When LiPt (space group P-6m2, #187) is calculated with DFT-PBE, the cell length a is 2.761 Å, the crystal density is 12.06 g/cm³ and the average nearest-neighbor distance is 2.642 Å. When it is measured, a = 2.728, c = 4.226 Å (diffraction).
When Ge2As2Te5 (space group P-3m1, #164) (-2% biaxial strain parallel to (0001)) is calculated with rev-vdW-DF2, the cell length a is 4.070 Å, the cell parameter along the c axis is 17.03 Å, the crystal density is 6.341 g/cm³, the average nearest-neighbor distance is 2.892 Å, the shortest As nearest-neighbour distance is 2.837 Å and the maximum first-shell bond length around arsenic is 3.014 Å. In experiments on unstrained Ge2As2Te5 (trigonal, P-3m1), a = 4.084, c = 17.01 Å and the density is 6.3 g/cm³ (X-ray density).